{"formula": "β-PbO2", "sg": "P42/mnm", "xc": "HSEsol", "computed direct band gap [eV]": 0.47}
{"formula": "NiO", "sg": "Fm-3m", "xc": "r2SCAN+D3", "remark": "D3 may have made this false", "longitudinal sound velocity [km/s]": 7.33, "transverse sound velocity [km/s]": 3.85, "characteristic Debye temperature Θ [K]": 613, "measured": "longitudinal speed of sound = 6.58 km/s (298 K), transverse speed of sound = 3.65 km/s (298 K), Debye temperature = 578 K (NaCl structure, from elastic constants, from measured elastic constants)"}
{"formula": "Ag2Lu", "sg": "I4/mmm, no. 139", "xc": "revPBE+D3", "unit cell dimension a [Å]": 3.589, "unit cell dimension c [Å]": 9.052, "measured": "a = 3.628, c = 9.113 Å (MoSi2 type)"}
{"formula": "anti-CdI2-type Ta2C", "xc": "rVV10", "enthalpy of formation [eV atom⁻¹]": -0.53, "measured": "formation enthalpy = -210 kJ/mol (298.15 K)"}
{"formula": "zinc-blende CdS", "sg": "F-43m", "xc": "LAK", "volume [Å^3/atom]": 26.5, "measured": "volume = 24.81 Å³/atom (diffraction)"}
{"formula": "orthorhombic PbCsBr3", "xc": "DFT (LDA)", "remark": "it relaxed far from the starting structure", "volume [Å^3/atom]": 36.5, "measured": "volume = 39.66 Å³/atom (293 K, diffraction)"}
{"formula": "Mg10Si3O18H4", "sg": "Pnn2, no. 34", "xc": "r2SCAN, at 300 K with vibrations", "volume [Å^3/atom]": 9.0, "measured": "volume = 8.94 Å³/atom (diffraction)"}
{"formula": "mullite-type Fe4Bi2O9", "xc": "RPBE", "volume [Å^3/atom]": 14.6, "measured": "volume = 13.43 Å³/atom (diffraction)"}
{"formula": "L12 Pt3Tm", "xc": "PBE+D3", "unit cell dimension a [Å]": 4.041, "measured": "a = 4.04 Å (X-ray powder diffraction)"}
{"formula": "Bi4Si3O12", "sg": "I-43d, no. 220", "xc": "r2SCAN0", "B0 [GPa]": 65}
{"formula": "1T-ZrS2", "sg": "P-3m1", "xc": "r2SCAN+D4", "maximum Gamma-point phonon wavenumber with the LO-TO correction [cm-1]": 349}
{"formula": "TiBr4", "sg": "Pa-3", "xc": "r2SCAN+rVV10", "E_coh [eV atom⁻¹]": 3.50, "measured": "cohesive energy = 3.13 eV per atom (heats of formation)"}